trigonal InGa5Sb6 (P3m1), biaxial ε_∥ = -1%, (10-10) plane by HSE06 hybrid DFT -> calculated smallest valence-to-conduction band gap at the same k-point 0.365 eV
delafossite AgInO2, -1.2% [1-100] uniaxial strain by HSEsol -> calculated smallest valence-to-conduction band gap at the same k-point 2.595 eV, E_strain 0.978 meV per atom, tension-positive uniaxial stress -1.819 GPa; vs measured: unstrained AgInO2 (3-layer polytype, R-3m): smallest direct gap 3.0 eV (powder, diffuse reflectance)
cubic K2NaIrH6 (Fm-3m), biaxial ε_∥ = +1.6%, (110) plane by HSE06 hybrid DFT -> calculated smallest valence-to-conduction band gap at the same k-point 3.815 eV
tetragonal BeZnTe2 (P-4m2), -0.8% [110] uniaxial strain by DFT (PBEsol) -> calculated smallest valence-to-conduction band gap at the same k-point 1.946 eV
tetragonal RbZnP (P4/nmm), constrained to the KZnP lattice by r2SCAN meta-GGA -> calculated smallest valence-to-conduction band gap at the same k-point 0.433 eV
rhombohedral AgAlS2 (R-3m) by r2SCAN50 -> calculated smallest valence-to-conduction band gap at the same k-point 5.823 eV; vs measured: AgAlS2 (chalcopyrite, I-42d): band gap 3.13 eV
GeSi2 (P3m1) by HSE06 hybrid DFT -> calculated smallest valence-to-conduction band gap at the same k-point 1.641 eV
monoclinic ordered KNa0.5Li0.5ZnO2 (Cm), constrained to the Rb2NaLiZn2O4 lattice by HSE06 hybrid DFT -> calculated smallest valence-to-conduction band gap at the same k-point 3.052 eV
zinc-blende BP (F-43m) by HSE03 -> calculated smallest valence-to-conduction band gap at the same k-point 4.169 eV; vs measured: BP (F-43m): smallest direct gap 4.25 eV (film, photo- and electroreflectance)
monoclinic GaAlS3 (Cc) by HSE06 hybrid DFT -> calculated smallest valence-to-conduction band gap at the same k-point 3.363 eV
tetragonal In2SnSe (I-42d) by M06-SX -> calculated smallest valence-to-conduction band gap at the same k-point 0.211 eV
monoclinic ordered Cd0.5Hg0.5S0.5Te0.5 (Cm), +2.4% shear, axes [010] and [001] by HSE12 -> calculated smallest valence-to-conduction band gap at the same k-point 0.908 eV, E_strain 0.998 meV per atom, tangential stress 0.443 GPa
cubic Ba2ZrPtO6 (Fm-3m) by HSE06 hybrid DFT -> calculated smallest valence-to-conduction band gap at the same k-point 3.303 eV
trigonal Y2O2Se (P-3m1) by TASK -> calculated smallest valence-to-conduction band gap at the same k-point 4.050 eV
trigonal Li3YAs2 (P-3m1) by DFT (PBEsol) (remark: doubtful: the gap is so narrow that the bands may be crossed or inverted) -> calculated smallest valence-to-conduction band gap at the same k-point 1.100 eV
Mg5ZnO6 (P4/mmm), +3% biaxial strain in the (001) plane, other dimensions held by RS-DDH -> calculated smallest valence-to-conduction band gap at the same k-point 6.015 eV
BaSrHgSb2 (Cmc21) by HSE06 hybrid DFT -> calculated smallest valence-to-conduction band gap at the same k-point 0.591 eV
hexagonal Ca2NI (P63/mmc), biaxial ε_∥ = +3%, (10-10) plane by r2SCAN meta-GGA -> calculated smallest valence-to-conduction band gap at the same k-point 2.708 eV
CdHg2ZnTe4 (P-4m2), +2% biaxial strain in the (110) plane, other dimensions held by B1WC -> calculated smallest valence-to-conduction band gap at the same k-point 0.501 eV
tetragonal MgZrN2 (I41/amd), biaxial ε_∥ = -3%, (001) plane by HSE06 hybrid DFT -> calculated smallest valence-to-conduction band gap at the same k-point 1.736 eV
LaCuTe2 (Pmma) by MS0 (remark: doubtful: the gap is so narrow that the bands may be crossed or inverted) -> calculated smallest valence-to-conduction band gap at the same k-point 0.598 eV
monoclinic Ag2MgGeSeTe3 (Cm) by B3PW91 -> calculated smallest valence-to-conduction band gap at the same k-point 1.096 eV
orthorhombic Ga2S3 (Imm2), biaxial ε_∥ = -0.5%, (001) plane by TASK -> calculated smallest valence-to-conduction band gap at the same k-point 2.991 eV; vs measured: unstrained Ga2S3 (α, monoclinic, Cc): optical gap 3.44 eV
monoclinic In2Si2O7 (C2/m) by DD-r2SCANH -> calculated smallest valence-to-conduction band gap at the same k-point 6.326 eV
triclinic As4S3O (P1), biaxial ε_∥ = +3%, (001) plane by r2SCAN+rVV10 -> calculated smallest valence-to-conduction band gap at the same k-point 0.543 eV
GaPSSe3 (P1), +0.5% biaxial strain in the (001) plane by AM05 -> calculated smallest valence-to-conduction band gap at the same k-point 1.942 eV
rhombohedral BaMgS2O8 (R-3) by MN12-L -> calculated smallest valence-to-conduction band gap at the same k-point 6.907 eV
cubic ZnTe, -1.2% [110] uniaxial strain by HSE06 hybrid DFT -> calculated smallest valence-to-conduction band gap at the same k-point 2.204 eV; vs measured: unstrained ZnTe (F-43m): band gap 2.28 eV (298 K)
orthorhombic ordered Hf0.75Ti0.25O2 (Immm) by DD-r2SCANH -> calculated smallest valence-to-conduction band gap at the same k-point 4.910 eV
monoclinic ordered SbSI0.75Cl0.25 (Cm) by HSE06+D3(BJ) -> calculated smallest valence-to-conduction band gap at the same k-point 1.668 eV
trigonal Pb6SSeTe4 (P3m1) by HISS -> calculated smallest valence-to-conduction band gap at the same k-point 1.216 eV
tetragonal CuAlSnS4 (I-4) by HSE06 hybrid DFT -> calculated smallest valence-to-conduction band gap at the same k-point 2.469 eV